Simulation summary

TM gives neutral Hf_Ti in HfNbTi2O8 (Immm) (relative to the pure elements, supercell of 36 atoms) (remark: doubtful: it includes the strain energy of another functional's geometry) a defect formation energy of -1.19 eV.
GGA-PBEsol predicts that CaPd2GeSi (P4/nmm) has a mean density of states in a window of roughly ±0.4 eV centred on E_F of 0.503 states/eV per atom.
LDA predicts that Au_Nb (5-fold site) in Ba2Nb5O9 (P4/mmm) (sublattice concentration 1/10) has a mean density of states in a window of roughly ±0.4 eV centred on E_F of 0.147 states/eV per atom.
MACE-MPA-0 (machine-learned potential) predicts that Hf substituting for Zr in ZrTa2NbN4 (P4mm) (1 in 4) has a substitution energy E_sub of -0.29 eV.
HSE12+SOC gives the (11-20) facet of ordered K0.5Na0.5HgBr3 (R-3) (10.7-Å-thick slab) a calculated energy band gap of 4.00 eV.
rSCAN gives Se_S (3-fold site) in cubic Mo4GaS8 (with 12.5% selenium) a spin polarization near the Fermi level of -34.59 % and a highest spin moment of any atom of 0.261 μ_B.
r²SCAN predicts that Zn substituting for Co in VCo2Ga (Fm-3m) (1 in 16) has a mean density of states in a window of roughly ±0.4 eV centred on E_F of 0.392 states/eV per atom, a spin polarization near the Fermi level of 48.29 %, a total spin moment per cell of 15.07 μ_B and a highest spin moment of any atom of 1.212 μ_B.
HSE predicts that Zn5CdSnO8 (Immm) has a calculated energy band gap of 2.15 eV.
GGA-PBEsol gives In_Al (site 1 of 2) in Ga2AlP3 (P3m1) (sublattice concentration 1/8) an a of 3.863 Å, a unit cell dimension c of 18.92 Å, a doped-site bond distance d_avg, averaged over the 4 nearest neighbours of 2.494 Å and a relative change in volume per atom of 0.850 %.
HSE12 predicts that the (11-20) facet of Pb2CdSnSe4 (R3m) (4.2-Å-thick slab) has an E_vac − E_VBM of 5.47 eV.
SevenNet-0 (machine-learned potential) gives Ti9Sc2Al25 (Immm) (middle dopant pair) a pair interaction energy (negative = attractive) of -0.108 eV.
PBEsol+DMFT predicts that neutral v_Pd in SrPdZnGa2 (I-4m2) (25-atom supercell) has a highest long-lived on-site d-electron moment in the paramagnetic (PM) phase of 0.022 μ_B and a largest equal-time local magnetic moment of any d shell of 0.658 μ_B.
HISS+SOC predicts that the (100) surface of SrAg4 (I4/mmm) (6.4 Å film) has a calculated energy band gap of 0.00 eV.
As measured, undoped ZnSnO3 (R-3) has a band gap of 3.7 eV (powder, optical absorption). r2SCAN+D3(BJ)-ATM predicts that Cd substituting for Sn in ilmenite-type ZnSnO3 (R-3) (25% Cd) has a calculated largest E_g near the Fermi energy of 1.695 eV and a calculated HOMO-LUMO energy gap ΔE_HL of 0.213 eV.
MS0 predicts that neutral v_La (next to 12 Al, 1 La and 3 Sr) in SrLa3Al8 (Cm) (relative to the pure elements, supercell of 36 atoms) (remark: doubtful: it includes the strain energy of another functional's geometry) has a defect formation energy of 2.03 eV.
optB88-vdW gives the (101) facet of Ba9Ga4 (I4/m) (10.4-Å-thick slab) (remark: doubtful: it includes the strain energy of another functional's geometry) a γ_surf of 0.40 J/m2.
r²SCAN gives Ti4Zn2Al3Ga3 (Cm) a mean density of states in a window of roughly ±0.4 eV centred on E_F of 0.428 states/eV per atom and an excess enthalpy over a mechanical mixture of Cmmm Ti2ZnAl3 and Cmmm Ti2ZnGa3 of -5.635 meV atom⁻¹.
In the lab, SnSe (Pnma) shows a work function of 3.9 eV. LDA gives the (110) surface of rock-salt SnSe (Fm-3m) (14.7 Å film) a WF of 4.30 eV.
mBEEF predicts that the (100) facet of TiW4 (I4/m) (10.6-Å-thick slab) has a calculated energy band gap of 0.00 eV.
PBEsol+DMFT gives the (001) surface of CrAl12 (Im-3) (11.2 Å film) a calculated energy band gap of 0.00 eV.
GGA-PBEsol predicts that the (0001) surface of CaMg3Cu3 (P63/m) (4.2 Å film) (remark: doubtful) has a mean density of states in a window of roughly ±0.2 eV centred on E_F of 0.452 states/eV per atom.
optPBE-vdW predicts that In_Ti in Ti2Ag (I4/mmm) (sublattice concentration 1/18) has a substitution energy E_sub of 0.12 eV.
HSE predicts that the (11-20) facet of RhCoCu2Al6 (P3m1) (8.1-Å-thick slab) has a calculated energy band gap of 0.00 eV.
PET-MAD-S 1.6 (machine-learned potential) predicts that Ba2Ag2Zn4GaPb (C2) has an incompressibility of 44 GPa.